Calculated properties

At the GGA-PBEsol level, the (11-20) surface of FePd (R-3m) (6.7 Å film) shows a work function of 4.51 eV.
According to GGA-PBE, CdO (001) (No. 225) (4.8 Å thick) (remark: doubtful) has a work function of 5.00 eV.
According to GGA-PBEsol, Zn substituting for In (site 2 of 3) in a sheet of In5GaS6 (1 in 15) (remark: doubtful) has a work function of 6.00 eV.
According to GGA-PBE, δ-WN (11-20) (7.1 Å thick) has a work function of 4.60 eV. In the lab, WN (phase not stated) shows a work function of 5 eV.
According to WC, tetragonal WSi2 (001) (No. 139) (15.6 Å thick) has a work function of 4.53 eV. In experiments on WSi2 (I4/mmm), the work function is 4.7 eV (300 K).
According to SCAN, D022-TiGa3 (100) (5.7 Å thick) has a work function of 4.42 eV.
According to GGA-PBE, PtPdSi2 (010) (No. 26) (6.1 Å thick) has a work function of 4.88 eV.
At the WC level, Ni2GeSi (010) (No. 11) (6.8 Å thick) shows a work function of 4.52 eV.
According to GGA-PBEsol, fluorite-type CoSi2 (110) (11.3 Å thick) has a work function of 4.95 eV. When CoSi2 (Fm-3m) is measured, the work function is 4.55 eV (polycrystal).
According to GGA-PBE, the (10-10) surface of ZrN (P63/mmc) (5.5 Å film) has a work function of 3.37 eV. In the lab, ZrN (Fm-3m) shows a work function of 3.9 eV.
At the GGA-PBEsol level, Fe2CoNi (110) (No. 47) (4.0 Å thick) shows a work function of 4.91 eV.
At the DFT-LDA level, Heusler VMn2Al (110) (No. 225) (8.1 Å thick) (remark: doubtful) shows a work function of 5.01 eV.
At the GGA-PBEsol level, the (010) surface of HfTiC (Cmmm) (15.3 Å film) shows a work function of 3.56 eV.
According to r2SCAN meta-GGA, a (110) surface slab of Ni2ZnGa (film thickness ~8 Å) has a work function of 4.81 eV.
At the HSE03 level, the (0001) surface of trigonal Te (P3121) (9.9 Å film) shows a work function of 4.44 eV. Measurements on Te (A8, P3121) find a work function of 4.73 eV (thermionic).
At the DFT-LDA level, the (010) surface of Zr2NbCN2 (Imm2) (9.0 Å film) shows a work function of 3.08 eV.
At the GGA-PBE level, FeB-type YNi (010) (6.1 Å thick) shows a work function of 2.79 eV.
According to r2SCAN meta-GGA, rock-salt TaC (001) (6.7 Å thick) has a work function of 3.50 eV. In the lab, it shows a work function of 4.3 eV ((001) face, experiment quoted from Aizawa).
According to GGA-PBEsol, CoPtAl2 (010) (No. 26) (10.3 Å thick) has a work function of 4.91 eV.
According to PBE+D3(BJ), a sheet of CuSnO2 (P4mm) (2 layers) has a work function of 5.12 eV.
At the DFT-LDA level, Te-site P (next to 3 Ge and 3 Sb) in a sheet of GeYSbTe4 (on 1 of 16 sublattice sites) (remark: doubtful) shows a work function of 6.16 eV.
At the GGA-PBE level, the (10-10) surface of HfZr2CN2 (P-3m1) (5.6 Å film) shows a work function of 3.63 eV.
At the GGA-PBEsol level, the (11-20) surface of PdAg3 (P-6m2) (5.6 Å film) shows a work function of 4.40 eV.
At the r2SCAN+rVV10 level, NiAl (10-10) (No. 166) (8.7 Å thick) shows a work function of 4.51 eV. In the lab, NiAl (CsCl structure (B2), Pm-3m) shows a work function of 4.81 eV ((110) face, photoemission low-energy cutoff).
According to WC, the (100) surface of SnSi2CGe2 (Imm2) (5.8 Å film) has a work function of 4.74 eV.
At the GGA-PBEsol level, bcc Mo (111) (4.5 Å thick) shows a work function of 3.98 eV. Experiment gives the (111) surface of Mo (Im-3m) a work function of 4.36 eV (bcc, single crystal, (111) face).
According to GGA-PBE, CoNiSi4 (101) (No. 123) (12.4 Å thick) has a work function of 4.93 eV.
At the BLYP level, NiCuAl2 (010) (No. 8) (7.3 Å thick) shows a work function of 3.66 eV.
According to GGA-PBEsol, PtCu3 (010) (No. 12) (8.1 Å thick) has a work function of 4.72 eV.
According to GGA-PBEsol, RhCo (11-20) (No. 187) (5.2 Å thick) has a work function of 4.68 eV.
At the GGA-PBE level, orthorhombic PdSi (100) (5.6 Å thick) shows a work function of 4.90 eV.
At the GGA-PBE level, the (11-20) surface of NbBSi2 (R3m) (6.2 Å film) shows a work function of 3.88 eV.